Calculated properties

A neutral Zr-site vacancy in Zr3PtCu2Al3 (P31m) (27-atom supercell) was studied in rev-vdW-DF2, where its DOS near EF (about ±0.4 eV) equals 0.654 states/eV per atom.

Within HSE06, the (110) surface of Ca5Pd4Ag (P4/mmm) (t_film = 7.4 Å) is found to have a calculated VBM–CBM gap of 0.0 eV.

Within r²SCANh, Na2GeS3 (P21/c) is found to have a calculated widest gap in the density of states around EF of 3.681 eV and a calculated energy of the lowest unoccupied state relative to the highest occupied state of 3.681 eV.

Within PBEsol, Al3GaP2Sb2 (Pm) is found to have a speed of sound (longitudinal, polycrystalline) of 5.333 km/s, a transverse wave speed cT in a polycrystalline solid of 2.961 km/s and an elastic Debye temperature θD of 338.7 K.

The (100) surface of layered perovskite strontium orthotitanate (t_film = 5.8 Å) was studied in PBEsol, where its specific surface energy equals 1.1 J/m².

Within r2SCAN, Cd6Sn2S4Te3Se (Fmm2) (remark: doubtful: the cell and its end members may not have kept one structure) is found to have a mixing energy relative to Cd3SnS2Se2 and Cd3SnS2Te2 in the Pmm2 structure of 4.324 meV per atom.

A 2D slab of ZrS2I2 was studied in HSE12, where its CBM depth below vacuum equals 4.2 eV.

In5Te2Se2S (R3m) was studied in SevenNet-l3i5 (machine-learned potential), where its incompressibility equals 35 GPa.

Within rev-vdW-DF2, a neutral Ca-site vacancy (8-fold site) in Ca5Ga2Al (Fmmm) (32-atom supercell) is found to have a DOS near EF (about ±0.4 eV) of 0.879 states/eV per atom.

Within LDA, HfZrAg (I4mm) (remark: doubtful: it includes the strain energy of another functional's geometry) is found to have a formation energy per atom of -0.1 eV/atom.

Within r2SCAN, a neutral As vacancy (site 2 of 2) in Ca3Sc2HfAs6 (C2/m) (36-atom cell, from the pure elements) is found to have a ΔEf of 1.1 eV.

Sc5In2N7 (C2/m) was studied in r2SCAN, where its lattice parameter a equals 10.63 Å, its unit-cell parameter b equals 3.232 Å and its cell parameter along the c axis equals 9.682 Å.

Within HSE06, a neutral Hg-site vacancy in mercury(II) molybdate (HgMoO4) (C2/c) (24-atom supercell) (remark: doubtful: the moment doesn't fit the electron count, so bands are partly filled on this k-mesh) is found to have a calculated widest gap in the density of states around EF of 2.194 eV, a calculated energy of the lowest unoccupied state relative to the highest occupied state of 0.000 eV, a total spin magnetic moment of the cell of 1.25 μ_B and a largest local magnetic moment (spin contribution) of 0.481 μ_B.

Within HSE06+D3(BJ), Bi2Te2Se (Cm) is found to have a calculated VBM–CBM gap of 0.6 eV. Experiment gives Bi2Te2Se (kawazulite, rhombohedral tetradymite-type, R-3m) a band gap of 0.28 eV (295 K, infrared transmission).

Within PET-OMat-S (machine-learned potential), the (001) surface of VCoSi (Pnma) (13.5 Å film) is found to have a specific surface energy of 2.8 J/m².

Nb2CN (P6_3/mmc) was studied in MS-PBEl, where its DOS near EF (about ±0.2 eV) equals 0.358 states/eV per atom.

The (100) surface of CuInSn (P4/nmm) (t_film = 11.2 Å) was studied in PBEsol, where its work function φ equals 4.3 eV.

The (100) surface of AgZnAsO4 (I-4) (t_film = 5.0 Å) was studied in HISS+SOC, where its calculated VBM–CBM gap equals 4.7 eV.

Within PBEsol+D3(BJ), the (110) surface of K2LiInAs2 (Cmce) (t_film = 9.9 Å) is found to have a CBM depth below vacuum of 2.5 eV.

The (110) surface of LiCaCoH6 (F-43m) (t_film = 7.1 Å) was studied in LDA, where its ionization potential (IP) equals 5.1 eV.

Au3In4 (I-43d) was studied in vdW-DF-C09 (remark: doubtful), where its DOS near EF (about ±0.4 eV) equals 0.298 states/eV per atom.

PdW15 (Cmmm) (intermediate pair) was studied in HSE06, where its DOS near EF (about ±0.4 eV) equals 0.393 states/eV per atom.

The (11-20) surface of CdInAsS (R3m) (6.3 Å film) was studied in r²SCAN+SOC, where its CBM depth below vacuum equals 4.0 eV.

TaTiNbMo5 (Fmm2) was studied in HSE06, where its DOS near EF (about ±0.4 eV) equals 0.619 states/eV per atom and its mixing energy relative to TaNb2Mo5 and TaTi2Mo5 in the I4/mmm structure equals -11.40 meV per atom.

Within r2SCAN, Ti5MoCo4 (P4/mmm) is found to have a DOS near EF (about ±0.4 eV) of 1.015 states/eV per atom.

Within LDA, the (11-20) surface of AgAl7 (R-3m) (t_film = 5.7 Å) is found to have a work function φ of 4.3 eV.

Within optPBE-vdW, a neutral Sc-site vacancy in ScTeS (Cmcm) (pure-element reservoirs, 36-atom supercell) (remark: doubtful: it includes the strain energy of another functional's geometry) is found to have a ΔEf of 3.8 eV.

Neutral H in an interstitial position in SrCr2As2 (I4/mmm) (25-atom supercell) was studied in r2SCAN (remark: not the ground state), where its DOS near EF (about ±0.4 eV) equals 0.543 states/eV per atom, its near-EF spin polarization equals -1.66 %, its total spin magnetic moment of the cell equals 29.71 μ_B and its largest local magnetic moment (spin contribution) equals 3.001 μ_B.

A 2D slab of InGa3Se4 (Cm) (2-layer) was studied in HSE06+D3, where its average nearest-neighbor distance equals 2.479 Å, its thickness between the outermost atoms equals 13.40 Å and its mean layer spacing equals 8.368 Å.

Within v2-sregTM, a neutral N-on-C antisite defect (site 2 of 3) in Hf8C4N3 (C2/m) (30-atom supercell) is found to have a DOS near EF (about ±0.4 eV) of 0.229 states/eV per atom.

Within r2SCAN, a neutral Cd-site vacancy (site 2 of 2) in Cd2ZnS3 (Pmn2_1) (24-atom supercell) (remark: doubtful: the moment doesn't fit the electron count, so bands are partly filled on this k-mesh) is found to have a total spin magnetic moment of the cell of 1.564 μ_B and a largest local magnetic moment (spin contribution) of 0.282 μ_B.

Within r2SCAN, Fe substituting for Co in YCoAl5 (P4/mmm) (16.7% Fe) is found to have a DOS near EF (about ±0.4 eV) of 0.300 states/eV per atom.